First-principles data

formula & space group & case & experiment & functional & remark & result \\
\hline
Ca$_5$Si$_2$O$_8$(O$_2$) & P2$_1$/c & (20$\bar{3}$) facet & - & r²SCAN & perhaps lowered by a distortion & surface energy per unit area 1.09 J/m² \\
Fe$_2$CoPb & Cmcm & - & - & r²SCAN & - & volume per atom 15.3 Å3/atom \\
AlSbO$_3$ & P6$_3$22 & - & - & HSE06 & - & calculated E$_{gap}$ 3.70 eV \\
ScGeO(101) & P4/nmm & - & - & r²SCAN & - & NH$_3$ adsorption energy ΔE$_{ads}$ in the molecular state from r2SCAN -0.96 eV \\
Y$_2$IrGe$_6$(001) & Cmce & - & - & r²SCAN & - & surface energy per unit area 1.20 J/m² \\
manganese metagermanate ilmenite & - & - & ordered moment 4.6 μB (for Mn, 4.2 K, time-of-flight neutron powder diffraction) & r²SCAN+U & - & maximum local moment m$_{max}$ 4.16 μ_B; volume magnetization μ$_{0M}$ 0.00 T; magnetic energy difference ΔE = E$_{other}$ − E$_{FM}$ (lowest-energy other order) -41 meV per magnetic atom \\
Rb$_2$Ir$_2$Pt$_2$GeSiAs$_2$ & C2 & - & - & PBEsol & - & formation energy -0.42 eV/atom \\
W24Mo3TcGeAs & P4mm & - & - & r²SCAN & - & energy relative to competing phases 36 meV per atom \\
BeZn$_2$Si$_3$As$_6$ & I$\bar{4}$2d & - & - & r²SCAN & - & high-frequency dielectric constant ε$_∞$ (r2SCAN) 10.52 \\
Mo$_2$Be$_3$Si(110) & P4$_3$32 & - & - & r²SCAN & - & surface energy per unit area 2.58 J/m² \\
Yb2Mo3O12 & P-421m & - & - & r²SCAN & - & bulk modulus B$_0$ 69 GPa \\
PdAu$_6$Tl & I4/mmm & - & - & r²SCAN & - & volume per atom 17.9 Å3/atom \\